| Formula | Space group | Case | experiment | Method | Remark | Average volume per atom [A^3/atom] |
|---|---|---|---|---|---|---|
| divanadium hydride (V2H) | C2/m | +3% biaxial strain in the (001) plane | - | PBEsol | - | 9.6 |
| MgGeSb2 | Pna21 | +1% biaxial strain in the (001) plane | - | PET-OMat-S+D3(BJ) (machine-learned potential) | - | 31.6 |
| NbGaCs4Cl12 | R-3m | - | - | SevenNet-0 (machine-learned potential) | - | 34.8 |
| AlGaO3 | R-3 | - | - | SevenNet-0 (machine-learned potential) | - | 9.4 |
| rock-salt bismuth monoselenide | - | - | volume 26.87 Å³/atom (diffraction) | GFN1-xTB (tight binding) | - | 26.2 |
| RuWO4 | Cmmm | +2.4% biaxial strain in the (001) plane | - | PET-MAD-S 1.6 (machine-learned potential) | - | 11.1 |
| fluoroperovskite caesium calcium fluoride | - | - | - | PBE+U | - | 19.3 |
| PtHfSi2 | Pmn21 | -3% biaxial strain in the (100) plane | - | PET-OMat-S (machine-learned potential) | - | 15.3 |
| D022 NbPd3 | I4/mmm | - | volume 14.90 Å³/atom (diffraction) | r2SCAN | - | 15.3 |
| HgCd2ZnO4 | P3m1 | - | - | MACE-MPA-0 (machine-learned potential) | - | 16.2 |
| ordered Hf0.25Ti0.75O2 | Pm | - | - | r2SCAN | - | 17.5 |
| ordered Ge1.5Sn1.5N4 | Pm | - | - | LDA | - | 13.8 |
| Cu | Fm-3m | +3% biaxial strain in the (110) plane | unstrained Cu (Fm-3m): volume 11.49 Å³/atom (180 K, diffraction) | GFN1-xTB (tight binding) | - | 14.4 |
| vanadium(IV) oxide(R) | - | - | volume 9.77 Å³/atom (diffraction) | PBE | - | 10.0 |
| FeMnLaGe2 | I-4m2 | +1.5% uniaxial strain along [110] | - | MACE-MPA-0 (machine-learned potential) | - | 18.3 |
| BiInCu6 | Pmm2 | - | - | PET-OMat-S (machine-learned potential) | - | 15.3 |
| high-temperature tetragonal lanthanum copper oxide | - | +1.2% biaxial strain in the (110) plane | unstrained La2CuO4 (Cmce): volume 13.63 Å³/atom (diffraction) | PET-MAD-S 1.6 (machine-learned potential) | - | 13.5 |
| Ru3MoZr2Si3 | Amm2 | +2% uniaxial strain along [100] | - | r2SCAN | - | 15.3 |
| MnMg | Pm-3m | - | - | LAK | - | 18.2 |
| Ga2InSb3 | P63mc | - | - | r2SCAN+D4 | - | 30.6 |
| TaSi3C2Ge2 | Cmm2 | - | - | PET-MAD-S 1.6 (machine-learned potential) | - | 15.7 |
| Bi3SbTe6 | Pm | +2.4% uniaxial strain along [100] | - | r2SCAN+D3(BJ) | - | 34.7 |
| W3MoSe8 | P-6m2 | - | - | GFN1-xTB (tight binding) | doubtful: it relaxed to a cell whose proportions differ from the given one's by over 8% | 19.0 |
| paratellurite (tellurium(IV) oxide) | - | -1.6% biaxial strain in the (001) plane | unstrained TeO2 (P41212): volume 14.66 Å³/atom (diffraction) | PBE | - | 15.3 |
| SrCaTa2O6 | Imm2 | -2.4% biaxial strain in the (001) plane | - | PBEsol | - | 12.3 |
| NbTi2Zr4N7 | R-3m | +1% biaxial strain in the (0001) plane | - | MACE-MPA-0 (machine-learned potential) | - | 11.4 |
| AgCu2Sn | F-43m | - | - | PET-OMat-S (machine-learned potential) | - | 16.4 |
| CoFe2MnB2 | Cm | +0.8% biaxial strain in the (001) plane | - | SevenNet-0 (machine-learned potential) | - | 9.0 |
| As3Sb | Pm | - | - | PBEsol | - | 23.3 |
| tetragonal strontium acetylide | - | +3% uniaxial strain along [110] | unstrained SrC2 (I4/mmm): volume 19.09 Å³/atom (diffraction) | PBEsol | - | 19.1 |
| NiCoSi | P63/mmc | - | - | PBEsol | - | 10.4 |
| betaII-trilithium vanadate | - | -0.8% uniaxial strain along [010] | unstrained Li3VO4 (Pmn21): volume 10.65 Å³/atom (diffraction) | SevenNet-0 (machine-learned potential) | - | 11.1 |